Simulation summary

With PBE, we obtain for Si₃C (R3m) (-1% uniaxial strain along [0001]) a volume of 15 Å^3/atom. With GFN1-xTB (tight binding), we obtain for In₂GaAlP₄ (Cm) (-1% biaxial strain in the (001) plane) a volume of 24 Å^3/atom. Calculations on boron nitride (F4̄3m) (at 6 GPa) with PBE yield a volume of 6 Å^3/atom. In the lab, BN (F-43m) at ambient pressure shows a volume of 5.91 Å³/atom (diffraction). Calculations on Ga₃Sb₂As (P3m1) (+1.5% biaxial strain in the (0001) plane) with PBEsol yield a volume of 27 Å^3/atom. With PET-OMat-S (machine-learned potential), we obtain for Ta2Nb2CrWN6 (P-6) a volume of 11 Å^3/atom. With MACE-MPA-0 (machine-learned potential), we obtain for gamma-tungsten trioxide (+2.4% biaxial strain in the (100) plane) a volume of 15 Å^3/atom. In experiments on unstrained WO3 (P21/c), the volume is 13.24 Å³/atom (diffraction). Calculations on MnNbSb₂ (P3̄m1) with PET-OMat-S (machine-learned potential) yield a volume of 21 Å^3/atom. With SevenNet-l3i5 (machine-learned potential), we obtain for HfVSe4 (Pc) a volume of 22 Å^3/atom. With revTPSS, we obtain for chalcopyrite silver aluminum sulfide (I4̄2d) a volume of 21 Å^3/atom. When it is measured, the volume is 20.80 Å³/atom (diffraction). Calculations on B2 NbRu (Pm3̄m) with PBE yield a volume of 16 Å^3/atom. Experiment gives it a volume of 16.14 Å³/atom (diffraction). Calculations on Ge₃Si₅ (Amm2) (+1% biaxial strain in the (100) plane) with SevenNet-0 (machine-learned potential) yield a volume of 22 Å^3/atom. Calculations on ReSSe (R3m) with PBE+D3(BJ) yield a volume of 18 Å^3/atom.